Calculated properties

1. NbVW in P3̄m1, shear strain of +3.6% between the [0001] and [11̄00] directions: hybrid DFT (HSE06) (remark: without LO-TO splitting) highest Γ-point phonon frequency 280 cm^-1
2. ordered SrMg₀.₅Zn₀.₅ in P4/mmm: PET-OMat-S (machine-learned potential) (remark: without LO-TO splitting) highest Γ-point phonon frequency 156 cm^-1
3. VF₅ in P4/n, 6 GPa: vdW-DF2 (remark: without LO-TO splitting) highest Γ-point phonon frequency 748 cm^-1
4. AgCoIn₂Bi₂ in F222: DFT-PBEsol (remark: without LO-TO splitting) highest Γ-point phonon frequency 161 cm^-1
5. V5Pd in Cmmm, -2.25% uniaxial strain along [001]: MEAM (force field) (remark: doubtful: it relaxed to a cell whose proportions differ from the given one's by over 8%; without LO-TO splitting) highest Γ-point phonon frequency 294 cm^-1
6. yellow HgI₂ in Cmc2₁, 0.5 GPa: HSE06+D3 (remark: without LO-TO splitting) highest Γ-point phonon frequency 205 cm^-1 [experiment: HgI2 (red, P42/nmc) at ambient pressure: highest zone-centre phonon 144 cm⁻¹ (single crystal, B1g mode; some weaker modes not observed, Raman)]
7. tetragonal zircon BiVO₄ in I4₁/amd, +1.6% (001) biaxial strain, out-of-plane dimension fixed: DFT (r2SCAN) (remark: without LO-TO splitting) highest Γ-point phonon frequency 857 cm^-1 [experiment: unstrained BiVO4 (I41/amd): highest zone-centre phonon 858 cm⁻¹ (Raman)]
8. Ag₂HgGeSe₂Te₂ in Fmm2, [100] axis strained uniaxially by -1.5%: DFT-PBEsol (remark: without LO-TO splitting) highest Γ-point phonon frequency 239 cm^-1
9. B20 RuSi, [001] axis strained uniaxially by +1.5%: CHGNet 0.3.0 (machine-learned potential) (remark: without LO-TO splitting) highest Γ-point phonon frequency 190 cm^-1
10. InAl2P2Sb in Imm2: DFT-PBEsol (remark: without LO-TO splitting) highest Γ-point phonon frequency 424 cm^-1
11. CdI2-type NiO₂, shear strain of +3.6% between the [11̄00] and [0001] directions: DFT (LDA) (remark: doubtful: it relaxed to a cell whose proportions differ from the given one's by over 8%; without LO-TO splitting) highest Γ-point phonon frequency 659 cm^-1
12. Mg₃AlGaO₆ in R3m: DFT-PBEsol (remark: without LO-TO splitting) highest Γ-point phonon frequency 695 cm^-1
13. Pb₂HfZrO₆ in R3: DFT-PBEsol (remark: without LO-TO splitting) highest Γ-point phonon frequency 641 cm^-1
14. KNaS in Pnma, in the KCuS lattice: PET-OMAD-S (machine-learned potential) (remark: without LO-TO splitting) highest Γ-point phonon frequency 398 cm^-1
15. InGaOSe2 in Cc: DFT (r2SCAN) (remark: doubtful: it relaxed to a cell whose proportions differ from the given one's by over 8%; without LO-TO splitting) highest Γ-point phonon frequency 733 cm^-1
16. NiCu₂ in I4/mmm, [110] axis strained uniaxially by -2.4%: DFT-PBEsol (remark: without LO-TO splitting) highest Γ-point phonon frequency 262 cm^-1
17. BeCdO₂ in I4̄2d, 12 GPa: DFT-PBEsol (remark: without LO-TO splitting) highest Γ-point phonon frequency 799 cm^-1
18. Ta₄Cr in R3̄m: DFT-PBEsol (remark: without LO-TO splitting) highest Γ-point phonon frequency 218 cm^-1
19. Zr2FeIn in P4/mmm: PET-OMat-S (machine-learned potential) (remark: without LO-TO splitting) highest Γ-point phonon frequency 205 cm^-1
20. LaAgTe in P4/nmm: DFT (r2SCAN) (remark: without LO-TO splitting) highest Γ-point phonon frequency 139 cm^-1
21. La₂ZnHfO₆ in R3̄, in the La₂ZnPtO₆ lattice: DFT (r2SCAN) (remark: without LO-TO splitting) highest Γ-point phonon frequency 762 cm^-1
22. AcZn₂PN₄ in I4̄2m, biaxial ε∥ = +0.75%, (100) plane: DFT (r2SCAN) (remark: without LO-TO splitting) highest Γ-point phonon frequency 849 cm^-1
23. Nb₃V in Cmcm: DFT-PBEsol (remark: without LO-TO splitting) highest Γ-point phonon frequency 243 cm^-1
24. Ba₃SrTaNbS₉ in P3m1: MACE-MPA-0 (machine-learned potential) (remark: without LO-TO splitting) highest Γ-point phonon frequency 424 cm^-1
25. ordered Hf₀.₅Zr₀.₅Li in P4mm, in the HfZrAg₂ lattice: DFT (r2SCAN) (remark: without LO-TO splitting) highest Γ-point phonon frequency 412 cm^-1
26. RuNi₂Ag in R3̄m: DFT-PBEsol (remark: without LO-TO splitting) highest Γ-point phonon frequency 265 cm^-1
27. Pb₃ZnSeTe₃ in Cm: DFT (r2SCAN) (remark: without LO-TO splitting) highest Γ-point phonon frequency 205 cm^-1
28. chalcopyrite AgGaTe₂: DFT-PBEsol (remark: without LO-TO splitting) highest Γ-point phonon frequency 200 cm^-1
29. Co₂FeGa in P4/mmm, in the Co₂FeAl lattice: DFT-PBEsol (remark: without LO-TO splitting) highest Γ-point phonon frequency 302 cm^-1
30. ordered AlAs₀.₂Sb₀.₈ in R3m, shear strain of +2.25% between the [0001] and [112̄0] directions: DFT (r2SCAN) (remark: without LO-TO splitting) highest Γ-point phonon frequency 359 cm^-1
31. ordered Mg₀.₇₅Zn₀.₂₅S in Cmmm: DFT-PBEsol (remark: without LO-TO splitting) highest Γ-point phonon frequency 351 cm^-1
32. CsNO₂ in C2: GAM (remark: without LO-TO splitting) highest Γ-point phonon frequency 1375 cm^-1